Simulation summary

BrCd2ClF4Na2 (#107) was studied in SevenNet-0 (machine-learned potential), where its compression modulus equals 24 GPa.
Within PBEsol, CaMgPd2Zn (#119) is found to have a compression modulus of 76 GPa.
MgHgS2 (Pmn21) was studied in LDA, where its compression modulus equals 62 GPa.
Within SevenNet-0 (machine-learned potential), AlMgSc (#74) is found to have a compression modulus of 77 GPa.
Within PET-OMat-S (machine-learned potential), Rb2TeBr4 (I4/mmm) is found to have a compression modulus of 8 GPa.
Within PBEsol, Pt3TaZn2 (#123) is found to have a compression modulus of 216 GPa.
Within PBEsol, Al2GaN4Sc (#25) is found to have a compression modulus of 181 GPa.
As measured, RuAl (Pm-3m) has a bulk modulus of 208 GPa (polycrystal, experimental column of Table 8). Within PET-OMAD-S (machine-learned potential), ruthenium aluminide (#123) is found to have a compression modulus of 205 GPa.
Within PBEsol, WCuIrRh (I-4m2) is found to have a compression modulus of 307 GPa.
Within PET-OMat-S (machine-learned potential), CoCrFeSn (#216) is found to have a compression modulus of 127 GPa.
CaSb2Sr2 (#36) was studied in PET-OMat-S (machine-learned potential), where its compression modulus equals 27 GPa.
Within PBEsol, GeSi3Sn2 (#156) is found to have a compression modulus of 65 GPa.
Within r2SCAN, CoCuPt2 (#47) is found to have a compression modulus of 217 GPa.
Y2ZnAl3 (P3m1) was studied in PBEsol, where its compression modulus equals 79 GPa.
Within PET-OMat-S (machine-learned potential), GaIrS (#31) is found to have a compression modulus of 130 GPa.
Within SevenNet-l3i5 (machine-learned potential), InPtTi2 (#123) is found to have a compression modulus of 136 GPa.
Within PBEsol, Cd5S2Te3 (#119) is found to have a compression modulus of 48 GPa.
Hg5SSeTe3 (#8) was studied in Stillinger-Weber (force field), where its compression modulus equals 48 GPa.
Al2AsB2PSb2 (#5) was studied in PET-OMAD-S (machine-learned potential), where its compression modulus equals 83 GPa.
Within PBEsol, PdIn2 (P4/mmm) is found to have a compression modulus of 81 GPa.
S2SeTeZn4 (#82) was studied in PBEsol, where its compression modulus equals 67 GPa.
Al3Ti4 (#191) was studied in LDA, where its compression modulus equals 131 GPa.
Within PBEsol, Al5Fe4Mn2Sn (#44) is found to have a compression modulus of 113 GPa.
Within PET-OMat-S (machine-learned potential), As2CaNiTi (#119) is found to have a compression modulus of 67 GPa.